NbMo3 in Fm-3m by DFT (r2SCAN) => V/N 16.1 Å3/atom
MgTeO4 in P2/c by Boltzmann equation in r2SCAN => Wigner coherence term as a fraction of the total lattice thermal conductivity at room temperature (r2SCAN, Boltzmann transport) 2.26 %, lattice thermal conductivity anisotropy ratio κ_max/κ_min at room temperature (BTE, r2SCAN) 1.65, 300 K lattice thermal conductivity (LTC) in the lowest-κ direction from r2SCAN Boltzmann transport calculations 10.30 W/mK, mean fractional phonon linewidth at room temperature from r²SCAN Boltzmann transport calculations 1.02 %, r2SCAN direction-averaged lattice thermal conductivity κL at room temperature 12.6 W/mK
Y6WO12 in R-3 by r2SCAN's bands fitted to HSE06's (with spin-orbit coupling) => Eg of the adopted band structure in HSE06 with spin-orbit interaction 4.47 eV
zinc-blende CdS in F-43m by PBEsol, with HSE06's band energies => percentage of n-type resistivity due to acoustic-phonon scattering, rounded to the nearest 5% 0.00 %, momentum relaxation time τm of electrons 48 fs, electron mobility μe along the most favorable axis, from full electron–phonon matrix elements 470 cm2/V·s, n-type Seebeck coefficient magnitude predicted by that model for 10¹⁸ carriers/cm³ 230 μV/K, n-type density-of-states effective mass from HSE06 bands 0.17 mₑ, electron weighted mobility μw (mobility × DOS mass^(3/2)) 33 cm2/V·s
Li2MgGeTe4 in I-4 by hybrid DFT (HSE06) => calculated energy band gap 1.89 eV
Ce5Ti2O12 in C2/m, (310) surface by DFT (r2SCAN) => workfunction 3.39 eV
InGa2N3 in Cmc21 by hybrid DFT (HSE06) => net spin moment 0.00 μB per atom
(10-11) hexagonal InGaO3 surface by r2SCAN+rVV10 => surface energy 1.63 J/m2
BaCuInF7 in P21/c by r2SCAN+U (remark: the magnetic order is undecided) => largest local moment 0.81 μB, magnetic polarization J 0.08 T, E(lowest non-FM order) − E(FM) 0.0 meV per magnetic atom
warwickite MgScO(BO3) by DFT (r2SCAN) => static εr 11.1
(102) Sc2InAl surface in P4/mmm by DFT (r2SCAN) => workfunction 3.98 eV
SrCaGe in Pnma, temperature: 300, carriers: electrons, doping: 19 by DFT (r2SCAN) => n-type power factor anisotropy at room temperature (AMSET, best-axis peak over worst-axis value at the same doping) 4.5, peak n-type ZT at room temperature with an assumed lattice thermal conductivity 0.25, CBM deformation potential E_def 2.8 eV, high-frequency dielectric constant ε∞ used in the AMSET calculation 12.4, static dielectric constant εs (AMSET input) 24.3, polar phonon effective energy ħω_eff 20 meV
AgIn5Te8 in P-42m by hybrid DFT (HSE06) => calculated lowest direct bandgap 1.09 eV; vs measured: AgIn5Te8 (alloy, I-42m): band gap 0.99 eV (UV-vis absorption)
zinc orthosilicate phase II by DD-RSH-CAM with spin-orbit coupling => calculated energy band gap 6.86 eV; vs measured: Zn2SiO4 (willemite, R-3): band gap 5.4 eV
Sr3AlSb3 in Cmce by an independent-particle absorption spectrum (r2SCAN+rVV10, shifted to G0W0's gap) (remark: 0.43 eV above the gap) => photon energy at which the absorption coefficient reaches 1 μm⁻¹ 1.78 eV
YB4 in P4/mbm, (221) surface by DFT (r2SCAN) => workfunction 3.99 eV; vs measured: YB4 (phase not stated): work function 3.45 eV (1890 K, effective work function, approximate, thermionic emission)